Computed values

(001) MnAl$_2$Ge surface [Cmcm, No. 63], 15.7-Å-thick slab
functional: PBEsol
computed band gap: 0.00 eV

NiAgCu4Al2 [R3m], (11-20) surface, 4.1 Å film
functional: PBEsol
γ$_{surf}$: 1.51 J/m²

(100) PtNi$_2$Ga surface [I$\bar{4}$m2, No. 119], 3.7-Å-thick slab
functional: HISS
computed band gap: 0.00 eV

BaPd$_2$Al$_3$ [P6/mmm, No. 191], copper-on-palladium substitution ($\mathrm{Cu_{Pd}}$), substituted fraction x = 1/12
functional: r2SCAN+rVV10
ΔE$_{sub}$: 1.10 eV

TaNi6Cu5 [P2/m]
functional: r2SCAN
a-axis length: 4.274 Å
b lattice parameter: 5.213 Å
unit-cell parameter c: 6.157 Å

Li5PS4Cl2 [Amm2], Bi substituting for S (4-fold site), 6.25% Bi
functional: LDA
highest spin moment of any atom: 0.351 μ_B

ordered MoS$_{1.75}$Te$_{0.25}$ [P3m1, No. 156], rhenium-on-molybdenum substitution ($\mathrm{Re_{Mo}}$) (site 4 of 4), substituted fraction x = 1/12
functional: HSE06+D3(BJ)
remark: doubtful: it includes the strain energy of another functional's geometry
ΔE$_{sub}$: 1.37 eV

Zr3AlN [Cmcm], S substituting for N, 1 in 6
functional: r2SCAN
a-axis length: 3.422 Å
b lattice parameter: 11.56 Å
unit-cell parameter c: 9.064 Å
avg. dopant–NN distance (6 neighbors): 2.464 Å
per-atom volume change ΔV/V$_0$: 2.516 %

Sc$_8$Fe$_2$InGa$_5$ [I4/mmm, No. 139]
functional: LDA
DOS within ~0.4 eV of E$_F$: 0.572 states/eV per atom

(101) Cs$_3$Au$_2$Br surface [P4/mmm, No. 123], 8.0-Å-thick slab
functional: PBEsol
EA: 1.80 eV

La$_2$Fe$_2$In [P4/mbm, No. 127]
functional: r2SCAN
DOS within ~0.4 eV of E$_F$: 0.756 states/eV per atom
electron spin polarization in an energy window around E$_F$: -14.54 %
highest spin moment of any atom: 2.642 μ_B

TlInSc$_2$O$_4$ [Cm, No. 8]
functional: HSE06
ρ: 5.564 g cm⁻³
mean nearest-neighbor separation: 2.115 Å
average nearest-neighbor distance around Tl (CN = 3): 2.707 Å
average nearest-neighbor distance around In (CN = 3): 2.379 Å

BaTa$_2$Se$_5$S [Cm, No. 8]
functional: HSE06
formation enthalpy: -1.06 eV atom⁻¹

Ba2Pt3 [Cmce], (110) surface, 4.9 Å film
functional: HSE06
VBM depth below vacuum: 3.20 eV

C40 tantalum disilicide [P6$_4$22, No. 181]
functional: PBEsol
V/N: 14.3 Å³/atom
measured: volume = 14.47 Å³/atom (diffraction)

Ag$_2$AuVSe$_4$ [P$\bar{4}$2m, No. 111]
functional: rSCAN
V/N: 28.7 Å³/atom

Sc$_7$SnO$_{12}$ [P1, No. 1], closely spaced impurity pair
functional: LDA
remark: doubtful: it includes the strain energy of another functional's geometry
pair binding energy (negative = bound): -1.008 eV

Sr$_2$Ca$_2$SiGe [Imma, No. 74]
functional: PBEsol
bulk modulus B$_0$: 34 GPa

Sc3Pt2Sn3 [P31m], neutral Sc-on-Sn antisite, 24-atom cell, from the pure elements
functional: PET-MAD-S 1.6 (machine-learned potential)
formation enthalpy: -0.35 eV

lutetium trihydride (LuH$_3$) [P$\bar{3}$c1, No. 165], barium-on-lutetium substitution ($\mathrm{Ba_{Lu}}$), substituted fraction x = 1/6
functional: r2SCAN
a-axis length: 6.320 Å
unit-cell parameter c: 6.651 Å
avg. dopant–NN distance (11 neighbors): 2.485 Å
per-atom volume change ΔV/V$_0$: 11.92 %

InGa$_2$P$_2$Sb [Cm, No. 8], neutral missing phosphorus atom ($\mathrm{v_{P}}$) (next to 3 Ga and 1 In), 36 atoms per supercell, pure elements as reference
functional: TM
remark: doubtful: it includes the strain energy of another functional's geometry
formation enthalpy: 2.56 eV

OsTe2 [Pnnm], (010) surface, 6.4 Å film
functional: N12
EA: 4.35 eV

Co4Cu3PtNi6 [P1]
functional: r2SCAN
DOS within ~0.4 eV of E$_F$: 0.879 states/eV per atom
electron spin polarization in an energy window around E$_F$: -67.09 %
highest spin moment of any atom: 2.052 μ_B
energy of mixing ΔE$_{mix}$ (reference states: Co$_2$Pt$_2$Ni$_3$ and Co$_2$Cu$_2$Ni$_3$, both in space group C2/m): 0.214 meV/atom

LaGa6Al [P4/mmm]
functional: HSE06
DOS within ~0.4 eV of E$_F$: 0.288 states/eV per atom